With PET-OMat-S (machine-learned potential), we obtain for theta-tantalum mononitride an elastic constant C44 of 182.0 GPa. Calculations on rhombohedral ordered Mg0.25Zn0.75Se [R3m, No. 160] with SevenNet-0 (machine-learned potential) yield an elastic constant C44 of 17.88 GPa. Calculations on tetragonal In2YAlN4 [I-4, No. 82] with MACE-MPA-0 (machine-learned potential) yield an elastic constant C44 of 64.16 GPa, a Poisson's ratio (Hill average) of 0.331, a longitudinal speed of sound in a polycrystal of 5.837 km/s, a transverse speed of sound in a polycrystal of 2.932 km/s and an elastic Debye temperature of 396.2 K. Calculations on trigonal Zn2PCl [P3m1, No. 156] with SevenNet-l3i5+D3(BJ) (machine-learned potential) yield an elastic constant C44 of 4.04 GPa and a Poisson's ratio (Hill average) of 0.356. With PET-OMat-S (machine-learned potential), we obtain for Hf6VSiC4 [P-6m2] an elastic constant C44 of 104.9 GPa, a Poisson's ratio (Hill average) of 0.232, a longitudinal speed of sound in a polycrystal of 5.162 km/s, a transverse speed of sound in a polycrystal of 3.049 km/s and an elastic Debye temperature of 409.9 K. With PET-MAD-S 1.6 (machine-learned potential), we obtain for Pd2In [P63/mmc] an elastic constant C44 of 18.84 GPa, a Poisson's ratio (Hill average) of 0.388, a longitudinal speed of sound in a polycrystal of 3.984 km/s, a transverse speed of sound in a polycrystal of 1.703 km/s and an elastic Debye temperature of 224.0 K. With DFT-LDA, we obtain for fluorite-type PtGa2 (in the unit cell of PtAl2) an elastic constant C44 of 28.59 GPa. Calculations on SnSrHf2O6 [P4/mmm] (at 3 GPa) with PET-OMat-S (machine-learned potential) yield an elastic constant C44 of 72.56 GPa. With DFT (PBEsol), we obtain for trigonal ordered CdS0.5Te0.5 [P3m1, No. 156] (remark: doubtful) an elastic constant C44 of 11.69 GPa, a Poisson's ratio (Hill average) of 0.372, a longitudinal speed of sound in a polycrystal of 3.495 km/s, a transverse speed of sound in a polycrystal of 1.579 km/s and an elastic Debye temperature of 171.9 K. With BLYP, we obtain for face-centered cubic gold an elastic constant C44 of 8.74 GPa, a Poisson's ratio (Hill average) of 0.466, a longitudinal speed of sound in a polycrystal of 2.593 km/s, a transverse speed of sound in a polycrystal of 0.653 km/s and an elastic Debye temperature of 82.67 K. When it is measured, the C44 is 45.4 GPa (single crystal, 0 K), the Poisson's ratio is 0.42 (fcc, as drawn), the longitudinal speed of sound is 3240 m/s, or 3.24 km/s (293 K, hard drawn), the transverse speed of sound is 1.2 km/s (polycrystal, 295 K) and the Debye temperature is 165 K (compiled low-temperature limit). Calculations on tetragonal Cu2GaBS4 [I-4, No. 82] with PET-MAD-S 1.6 (machine-learned potential) yield an elastic constant C44 of 62.47 GPa, a Poisson's ratio (Hill average) of 0.285, a longitudinal speed of sound in a polycrystal of 6.009 km/s, a transverse speed of sound in a polycrystal of 3.297 km/s and an elastic Debye temperature of 431.9 K. With PET-OMat-S+D3(BJ) (machine-learned potential), we obtain for trigonal magnesium silicon nitride [P3m1, No. 156] an elastic constant C44 of 65.07 GPa.